Computed values

Within DFT (PBEsol), alpha-KHF2 (ε_[110] = -1.5%, uniaxial) is found to have an energy relative to the unstrained cell of 0.749 meV/atom and a uniaxial stress, positive in tension of -0.848 GPa.
rhombohedral KRbGe2O3 in R-3m, No. 166 was studied in DFT-LDA, where its formation energy equals -1.73 eV/atom.
Within AM05, alpha-CdSO4 (remark: doubtful) is found to have a hole mass (harmonic mean over directions) of 6.251 m_e.
Within r2SCAN meta-GGA, rhombohedral ordered Mg0.5Cd0.5SnO3 in R3, No. 146 (remark: doubtful: it includes the strain energy of another functional's geometry) is found to have a formation energy of -2.03 eV/atom.
Ni2GeSi in Pmc21 (-3% uniaxial strain along [100]) was studied in MACE-MPA-0 (machine-learned potential), where its volume equals 12.8 Å³/atom.
In3AlO6 in R3 was studied in DFT (PBEsol), where its elastic constant C33 equals 239.5 GPa, its elastic constant C44 equals 72.16 GPa, its Poisson's ratio (Hill average) equals 0.311, its longitudinal speed of sound in a polycrystal equals 6.471 km/s, its transverse speed of sound in a polycrystal equals 3.390 km/s and its elastic Debye temperature equals 499.2 K.
As measured, YRh (Pm-3m) has a volume of 19.77 Å³/atom (diffraction). Within PET-OMat-S (machine-learned potential), B2 YRh in Pm-3m, No. 221 is found to have a volume of 20.2 Å³/atom.
W2Se3S in Pm was studied in GFN1-xTB (tight binding), where its energy relative to the Cm order equals 2.452 meV/atom.